Task: estimate the PET-OMat-S (machine-learned potential) result for WMo2 (Fmmm, No. 69).
Answer: mean atomic volume 15.9 Å3/atom

Q: What does r²SCAN give for Cr3AgO6 (C2/m, No. 12)?
A: The highest spin magnetic moment among all atomic sites is 2.700 μ_B.

Experimentally, BaSnO3 (Pm-3m) has a volume of 13.87 Å³/atom (diffraction).
Q: What does optB88-vdW give for cubic barium tin oxide?
A: The mean atomic volume is 14.8 Å3/atom.

Task: estimate the PET-OMat-S (machine-learned potential) result for YIrC2 (Amm2, No. 38).
Answer: mean atomic volume 13.6 Å3/atom

Q: What does r2SCAN+rVV10 give for RuPbS4 (Cmmm, No. 65) (at 2.5 GPa)?
A: The near-Fermi-level density of states (DOS, window half-width ≈ 0.2 eV) is 0.809 states/eV per atom.

Task: estimate the rev-vdW-DF2 result for TaHfSe4 (P-6m2, No. 187).
Answer: formation energy -1.02 eV atom⁻¹

Experimentally, I (orthorhombic, Cmce) has a density of 4.95 g/cm³ (293 K, X-ray diffraction).
Q: What does PBE+D3(BJ) give for I (iodine) (Fmmm, No. 69)?
A: The calculated density is 5.182 g/cm3, the average nearest-neighbor distance is 3.195 Å, the lattice constant a is 4.508 Å, the cell parameter along the b axis is 4.529 Å, the c-axis lattice parameter is 15.94 Å and the average I-site bond length (3 nearest neighbors) is 3.195 Å.

Q: What does GGA-PBEsol give for Fe4Co5Pd (Cmmm, No. 65)?
A: The formation energy is 0.07 eV atom⁻¹.